DFT results

CaLaPtCu [P3m1] was studied in PBEsol, where its volume equals 24.4 Å³/atom. Within r2SCAN+rVV10, ZnBiI [Cmcm] is found to have a volume of 35.6 Å³/atom. Ti2NbC2Si [P63mc] was studied in rSCAN, where its volume equals 12.2 Å³/atom. Co2CuAl3 [Cmmm] was studied in mBEEF, where its volume equals 11.7 Å³/atom. Sc2InGaN4 [R3m] was studied in r2SCAN, where its volume equals 11.2 Å³/atom. Within PBEsol, Lu3ScB8 [P6/mmm] (+1% biaxial strain in the (11-20) plane) is found to have a volume of 10.8 Å³/atom. Cs2AgBr [R3m] was studied in HSE06, where its volume equals 54.1 Å³/atom. Pd2CuSn2 [P-3m1] was studied in PBEsol, where its volume equals 18.1 Å³/atom. Within r2SCAN, ZnSiPAs [I212121] is found to have a volume of 20.1 Å³/atom. RbTl2NbSe4 [I-42m] was studied in MACE-MPA-0 (machine-learned potential), where its volume equals 33.1 Å³/atom. Within r2SCAN, InAlP2 [P3m1] is found to have a volume of 23.0 Å³/atom. Within PBEsol, Ba3Fe2PbO9 [P-3m1] (remark: not the ground state) is found to have a volume of 13.1 Å³/atom. CuSn [P2/m] was studied in r2SCAN (remark: doubtful: it relaxed to a cell whose proportions differ from the given one's by over 8%), where its volume equals 19.5 Å³/atom. As measured, CuSn (P63/mmc) has a volume of 19.33 Å³/atom (diffraction). Within r2SCAN, wurtzite CdO [P63mc] is found to have a volume of 16.2 Å³/atom. Experiment gives CdO (Fm-3m) a volume of 12.94 Å³/atom (diffraction). Within PET-MAD-S 1.6 (machine-learned potential), Ga4P3As [P3m1] ((11-20) in-plane biaxial strain of +0.5%) is found to have a volume of 21.0 Å³/atom. kesterite Cu2ZnSnSe4 was studied in PET-OMAD-S+D3(BJ) (machine-learned potential), where its volume equals 21.9 Å³/atom. Experimentally, Cu2ZnSnSe4 (I-42m) has a volume of 22.93 Å³/atom (diffraction).